DFT results

ZrSnS4 (C2/m), sheet, 1 layer; PBE+D3(BJ); calculated energy gap: 0.30 eV
(100)-oriented ordered Zr0.5Hf0.5O2 surface (I-4m2), 8.0 Å film; revPBE; calculated energy gap: 3.90 eV
(100)-oriented FeTeSe surface (Pmn21), 5.6 Å film; MS2 (remark: doubtful); calculated energy gap: 0.00 eV
SnGeSi6C8 (Cm); HSE06@PBE; calculated energy gap: 1.67 eV
(100)-oriented PdNiSi2 surface (Pmn21), 8.5 Å film; r2SCAN+rVV10; calculated energy gap: 0.00 eV
ordered CdSe0.5S0.5 (P4/mmm); WC; calculated energy gap: 0.00 eV
ZrO2 (P42/nmc); PBEsol; calculated energy gap: 3.96 eV [measured: band gap 5.8 eV (tetragonal)]
W2SeTe3 (C2/m); HSE06@PBE; calculated energy gap: 1.23 eV
ordered AlP0.5As0.5 (Pmn21); PBE0; calculated energy gap: 2.81 eV
(11-20)-oriented Ge2SiC surface (P3m1), 7.1 Å film; LDA (remark: doubtful: the gap is so narrow that the bands may be crossed or inverted); calculated energy gap: 0.13 eV
(11-20)-oriented alpha-Mg3Bi2 surface, 9.3 Å film; WC; calculated energy gap: 0.00 eV [measured: Mg3Bi2 (amorphous): optical gap 0.26 eV (film, 85 K, as deposited, unannealed, optical absorption)]
(001)-oriented scheelite-type AgReO4 surface, 11.6 Å film; PBE0@PBE; calculated energy gap: 4.49 eV
YInGaAlN4 (Cm); HSE06@PBE; calculated energy gap: 2.29 eV
Sc2ZnPb (P4/mmm), (110) surface, 7.4 Å film; PBEsol; calculated energy gap: 0.00 eV
TaNbC2, (10-10) film, about 8 Å thick, with Ge for the outermost C; PBEsol; calculated energy gap: 0.00 eV
(110)-oriented fluorite-type SrCl2 surface (Fm-3m), 7.3 Å film; HSE06@PBE; calculated energy gap: 5.59 eV [measured: bulk SrCl2 (Fm-3m): band gap 7.5 eV (Cl K and L2)]
In2GaAlO6 (R-3), (11-20) surface, 5.3 Å film; HSE06@PBE; calculated energy gap: 3.10 eV
ZrSSe, ultrathin sheet; PBE; calculated energy gap: 0.63 eV
(001)-oriented rutile GeO2 surface (P42/mnm), 7.3 Å film; PBEsol; calculated energy gap: 0.27 eV [measured: bulk GeO2 (rutile, P42/mnm): band gap 4.6 eV]
YIn2AlO6 (R3); PBE; calculated energy gap: 2.41 eV
(001)-oriented ordered Hf0.5Ti0.5O2 surface (P21), 10.2 Å film; PBE; calculated energy gap: 2.78 eV [measured: Hf0.5Ti0.5O2 (orthorhombic, Pbcn): optical gap 3.42 eV (nanostructure, nanocrystalline sputtered film, allowed indirect transition, optical transmission)]
(11-20)-oriented HfMoCN surface (P3m1), 4.5 Å film; r2SCAN; calculated energy gap: 0.00 eV
AgInCl4 (P-1); PBE; calculated energy gap: 1.78 eV
BiAs3Sb4Se6Te6 (Pm); HSE06 (remark: doubtful: the step to a band edge, which was taken from another method's bands, may not hold here); calculated energy gap: 0.25 eV
(110)-oriented LiAlH4 surface (P-43m), 8.5 Å film; r2SCAN; calculated energy gap: 4.24 eV
AlTaO4 (Cmc21); HSE06; calculated energy gap: 4.91 eV
karrooite (MgTi2O5) (Cmcm), (001) surface, 5.1 Å film; LDA; calculated energy gap: 2.58 eV [measured: bulk MgTi2O5 (pseudobrookite, Cmcm): band gap 3.4 eV]
Cs2LiSbBr6 (Amm2); HSE06@PBE; calculated energy gap: 0.95 eV
half-Heusler YAuSn (F-43m), (110) surface, 4.7 Å film; HSE06@PBE; calculated energy gap: 0.63 eV
Ge2CrMoTe6, ultrathin sheet; HSE06; calculated energy gap: 0.88 eV
BaTeS2 (P-421m); PBEsol0; calculated energy gap: 2.81 eV
(001)-oriented beta-GaAlO3 surface, 11.1 Å film; PBEsol; calculated energy gap: 1.88 eV [measured: GaAlO3 (alloy, R-3c): band gap 6.45 eV (film, XPS energy-loss onset)]